Computed values

ordered Na₀.₅Li₀.₅Ti₂O₄ (F-43m) was studied in PBE, where its density equals 3.660 g/cm³, its mean distance to the nearest neighbour equals 2.027 Å, its lattice constant a equals 8.591 Å and its mean distance from the Na site to its 4 nearest neighbours equals 2.128 Å. Within PBE+D3(BJ), Li2Ga2SSe3 (P3m1) is found to have a density of 4.402 g/cm³, a mean distance to the nearest neighbour of 2.490 Å, a lattice constant a of 3.640 Å, a lattice constant c of 13.88 Å and a mean distance from the Li site to its 4 nearest neighbours of 2.465 Å. Within PBE+D3(BJ), AlB₂Sb₃ (P-6m2) is found to have a density of 5.227 g/cm³, a mean distance to the nearest neighbour of 2.238 Å, a lattice constant a of 3.700 Å, a lattice constant c of 22.18 Å and a mean distance from the Sb site to its 3 nearest neighbours of 2.368 Å. ordered In₀.₇₅Ga₀.₂₅H₃ (R-3m) was studied in r2SCAN, where its density equals 2.839 g/cm³, its mean distance to the nearest neighbour equals 1.839 Å, its lattice constant a equals 7.191 Å, its lattice constant c equals 16.70 Å and its mean distance from the In site to its 6 nearest neighbours equals 1.921 Å. rutile GeO₂ (P4₂/mnm) was studied in PBE, where its density equals 5.959 g/cm³, its mean distance to the nearest neighbour equals 1.898 Å, its lattice constant a equals 4.480 Å, its lattice constant c equals 2.905 Å and its mean distance from the Ge site to its 6 nearest neighbours equals 1.914 Å. In experiments on it, the density is 6.239 g/cm³ (tetragonal, 298 K) and a = 4.39, c = 2.86 Å (rutile). SrCaSn2O6 (P4/mmm) was studied in PBEsol, where its density equals 5.791 g/cm³, its mean distance to the nearest neighbour equals 2.188 Å, its lattice constant a equals 5.719 Å, its lattice constant c equals 4.042 Å and its mean distance from the Sn site to its 6 nearest neighbours equals 2.022 Å. Within PBE, LiMnF₃ (R-3) (remark: not the ground state) is found to have a density of 3.406 g/cm³, a mean distance to the nearest neighbour of 2.029 Å, a lattice constant a of 5.330 Å, a lattice constant c of 14.13 Å and a shortest distance from Mn to another atom of 2.083 Å. NbSnC₂ (R3m) was studied in PBEsol, where its density equals 6.511 g/cm³, its mean distance to the nearest neighbour equals 2.099 Å, its lattice constant a equals 3.450 Å, its lattice constant c equals 17.49 Å and its mean distance from the Sn site to its 4 nearest neighbours equals 2.184 Å. ScAlO₃ (R-3) (ordered R3 structure with 36% unlike-atom pairs) was studied in PBEsol, where its density equals 3.943 g/cm³, its mean distance to the nearest neighbour equals 1.957 Å, its lattice constant a equals 5.057 Å and its lattice constant c equals 27.38 Å. Measurements on ScAlO3 (perovskite, Pnma) find a density of 4.28 g/cm³. AlBAs₂ (Pmma) was studied in rev-vdW-DF2, where its density equals 3.609 g/cm³, its mean distance to the nearest neighbour equals 2.068 Å, its lattice constant a equals 7.104 Å, its lattice constant b equals 3.655 Å, its lattice constant c equals 6.650 Å and its mean distance from the As site to its first shell of neighbours equals 2.016 Å. Within PBEsol, GeTiO₃ (P4mm) is found to have a density of 4.522 g/cm³, a mean distance to the nearest neighbour of 1.902 Å, a lattice constant a of 3.716 Å, a lattice constant c of 4.482 Å and a mean distance from the Ge site to its 12 nearest neighbours of 2.725 Å. Within PBEsol, Lu₂Zr₂O₇ pyrochlore is found to have a density of 7.696 g/cm³, a mean distance to the nearest neighbour of 2.119 Å, a lattice constant a of 10.36 Å and a mean distance from the Zr site to its 6 nearest neighbours of 2.072 Å. Within PBE, Ge5HfN8 (Pm) is found to have a density of 5.706 g/cm³, a mean distance to the nearest neighbour of 1.874 Å, a lattice constant a of 8.205 Å, a lattice constant b of 3.176 Å, a lattice constant c of 8.258 Å and a β of the conventional cell of 117.9 °. Ga₅AlP₆ (C222) was studied in PBE, where its density equals 3.727 g/cm³, its mean distance to the nearest neighbour equals 2.382 Å, its lattice constant a equals 5.505 Å, its lattice constant b equals 16.51 Å, its lattice constant c equals 5.505 Å and its mean distance from the P site to its 4 nearest neighbours equals 2.384 Å. Within PBE, Li₂PdS₂ (Immm) is found to have a density of 3.315 g/cm³, a mean distance to the nearest neighbour of 2.381 Å, a lattice constant a of 3.571 Å, a lattice constant b of 4.653 Å, a lattice constant c of 11.12 Å and a mean distance from the S site to its 6 nearest neighbours of 2.446 Å. ordered In₀.₅Ga₀.₅N (P-4m2) was studied in PBE, where its density equals 6.388 g/cm³, its mean distance to the nearest neighbour equals 2.040 Å, its lattice constant a equals 3.378 Å, its lattice constant c equals 4.841 Å and its mean distance from the N site to its 4 nearest neighbours equals 2.081 Å. Within PBE, HfNb (Pm-3m) is found to have a density of 11.32 g/cm³, a mean distance to the nearest neighbour of 2.957 Å, a lattice constant a of 3.415 Å and a shortest distance from Nb to another atom of 2.957 Å. MnPtNi₆ (P4/mmm) was studied in PBEsol, where its density equals 11.12 g/cm³, its mean distance to the nearest neighbour equals 2.486 Å, its lattice constant a equals 3.554 Å, its lattice constant c equals 7.118 Å and its mean distance from the Mn site to its 12 nearest neighbours equals 2.489 Å. Within PBEsol, KAl2Ga (F-43m) is found to have a density of 3.174 g/cm³, a mean distance to the nearest neighbour of 3.024 Å, a lattice constant a of 6.984 Å and a mean distance from the Al site to its 8 nearest neighbours of 3.024 Å. Within PBE, rock-salt PbTe (Fm-3m) is found to have a density of 7.867 g/cm³, a mean distance to the nearest neighbour of 3.281 Å, a lattice constant a of 6.563 Å and a mean distance from the Pb site to its 6 nearest neighbours of 3.281 Å. Experiment gives PbTe (Fm-3m) a density of 8.16 g/cm³ (altaite, 293 K) and a = 6.45 Å (single crystal, single-crystal X-ray diffraction). Au2PdIn (Pmmm) was studied in PBEsol, where its density equals 15.03 g/cm³, its mean distance to the nearest neighbour equals 2.864 Å, its lattice constant a equals 4.026 Å and its mean distance from the Pd site to its 12 nearest neighbours equals 2.886 Å. Within r2SCAN, cubic CsPbCl3 (Pm-3m) is found to have a density of 4.049 g/cm³, a mean distance to the nearest neighbour of 3.074 Å, a lattice constant a of 5.678 Å and a mean distance from the Cl site to its 2 nearest neighbours of 2.839 Å. Experiment gives it a density of 4.168 g/cm³ (cubic perovskite, 323 K, X-ray density) and a = 5.605 Å (cubic). Within PBE+D3(BJ), NbW₂MoSe₈ (P3m1) is found to have a density of 8.174 g/cm³, a mean distance to the nearest neighbour of 2.548 Å, a lattice constant a of 3.314 Å, a lattice constant c of 25.38 Å and a mean distance from the Mo site to its 6 nearest neighbours of 2.534 Å. Li₂IrWO₆ (R-3) was studied in PBE, where its density equals 7.783 g/cm³, its mean distance to the nearest neighbour equals 1.951 Å, its lattice constant a equals 5.157 Å, its lattice constant c equals 13.50 Å and its mean distance from the W site to its 6 nearest neighbours equals 1.936 Å. GeBi₂Sb₂Se₇ (P3m1) was studied in rev-vdW-DF2, where its density equals 6.578 g/cm³, its mean distance to the nearest neighbour equals 2.858 Å, its lattice constant a equals 4.094 Å, its lattice constant c equals 22.38 Å and its mean distance from the Se site to its first shell of neighbours equals 2.927 Å. ZnO was studied in PBEsol, where its density equals 5.730 g/cm³, its mean distance to the nearest neighbour equals 1.970 Å, its lattice constant a equals 3.231 Å, its lattice constant c equals 5.216 Å and its mean distance from the O site to its 4 nearest neighbours equals 1.971 Å. Experimentally, it has a density of 5.61 g/cm³ (theoretical density) and a = 3.252, c = 5.203 Å. NbGa₃ (I4/mmm) was studied in PBE, where its density equals 7.782 g/cm³, its mean distance to the nearest neighbour equals 2.707 Å, its lattice constant a equals 3.828 Å, its lattice constant c equals 8.800 Å and its mean distance from the Nb site to its 12 nearest neighbours equals 2.846 Å. In the lab, NbGa3 (I4/mmm) shows a = 3.803 Å. Ag₄CTe₆O (P-62m) was studied in PBE, where its density equals 6.814 g/cm³, its mean distance to the nearest neighbour equals 2.415 Å, its lattice constant a equals 6.570 Å, its lattice constant c equals 7.986 Å and its mean distance from the Ag site to its 6 nearest neighbours equals 2.979 Å. cubic perovskite KMgF3 (Pm-3m) (-1% biaxial strain in the (110) plane) was studied in PBE, where its density equals 3.061 g/cm³, its mean distance to the nearest neighbour equals 2.175 Å, its shortest distance from Mg to its first shell of neighbours equals 2.003 Å, its longest distance from Mg to its first shell of neighbours equals 2.019 Å and its strain normal to the (110) plane equals 0.618 %. As measured, unstrained KMgF3 (Pm-3m) has a density of 3.2 g/cm³. Within r2SCAN, Pb4GeSn3 (P2) is found to have a density of 7.087 g/cm³, a mean distance to the nearest neighbour of 2.806 Å, a lattice constant a of 6.618 Å, a lattice constant b of 6.657 Å, a lattice constant c of 6.689 Å and a β of the conventional cell of 90.35 °. Within PBE, AgCoAl₂ (R3m) is found to have a density of 6.112 g/cm³, a mean distance to the nearest neighbour of 2.603 Å, a lattice constant a of 2.837 Å and a mean distance from the Co site to its 12 nearest neighbours of 2.715 Å. Within PBE, AuPSn₂O₆ (Pmm2) is found to have a density of 6.646 g/cm³, a mean distance to the nearest neighbour of 1.912 Å and a mean distance from the P site to its 4 nearest neighbours of 1.882 Å.